crystal, space group, system, method, remark, result, lab value
HgBiO2, P63/mmc, -, SevenNet-l3i5 (machine-learned potential), -, Voigt–Reuss–Hill shear modulus 18.12 GPa; modulus of elasticity (Hill average) 50.50 GPa; C11 101.8 GPa; C12 54.23 GPa; C13 60.33 GPa; C33 186.4 GPa, -
BiMn2CoO6, Cmc21, -, PBE+U, -, formation energy per atom -1.66 eV atom⁻¹, -
PbCuPF, P4/mmm, -, PET-MAD-S 1.6 (machine-learned potential), -, bulk modulus B_0 64 GPa, -
NbSiCSn, Pmm2, -, rev-vdW-DF2, -, formation energy per atom 0.48 eV atom⁻¹, -
AlN, P-6m2, -, PET-OMat-S+D3(BJ) (machine-learned potential), -, V/N 8.7 Å³/atom, AlN (P63mc): volume 10.43 Å³/atom (diffraction)
BaCaW2O8, I-4, under 15 GPa, r2SCAN meta-GGA, -, volume change -14.02 %, -
SrPbF4, R-3m, -, DFT (PBE), -, harmonic mean of the directional hole effective masses 5.212 mₑ; Voigt–Reuss–Hill shear modulus 26.00 GPa; modulus of elasticity (Hill average) 68.91 GPa; C11 99.15 GPa; C12 47.42 GPa, -
La2YTaO7, Cmmm, -, DFT (PBE), -, formation energy per atom -3.33 eV atom⁻¹, -
ordered Ga0.5Al0.5P, P3m1, -1.2% (11-20) biaxial strain, GFN1-xTB (tight binding), -, "E_strained − E_unstrained 2.787 meV atom⁻¹; average in-plane normal stress (+ tensile, − compressive) -1.709 GPa", -
half-Heusler ZrCoBi, -, uniaxial strain ∥ [110]: -1.5%, DFT (PBEsol), -, density 10.37 g/cm3; average distance from each atom to its closest neighbor 2.635 Å; shortest Bi nearest-neighbour distance 2.643 Å; longest center-to-vertex distance in the Bi coordination polyhedron 2.664 Å; mean transverse strain ε_trans 0.463 %, -
L12 Fe3Ni, -, -1.2% (111) biaxial strain, DFT (PBE), doubtful, mean carrier speed at the Fermi energy 2.502 10⁵ m/s, -
ordered Hf0.75Ti0.25N, R-3m, +2.4% (10-10) biaxial strain, DFT (PBE), -, lattice constant a 3.151 Å; lattice parameter c 31.62 Å; density 11.49 g/cm3; average distance from each atom to its closest neighbor 2.230 Å; shortest Hf nearest-neighbour distance 2.230 Å; longest center-to-vertex distance in the Hf coordination polyhedron 2.297 Å, -
alpha-Fe, -, -, r2SCAN meta-GGA, -, Debye temperature from elastic wave velocities 427.9 K, "Debye temperature 470 K (α, bulk)"
YV3B4O12, R32, -, PBE+U, -, lattice constant a 9.661 Å; lattice parameter c 7.714 Å, -
RbFeTe2, C2/c, -1.5% (100) biaxial strain, DFT (PBE), -, V/N 35.8 Å³/atom, -
BaCl2, Pnma, -, DFT (PBEsol), -, wavenumber of the lowest-lying optical phonon at the Brillouin zone centre (negative if imaginary) 32.41 cm⁻¹; average electronic part of the relative permittivity 3.393; long-wavelength index of refraction (isotropic average) 1.842, "refractive index 1.73 (α, at 589 nm)"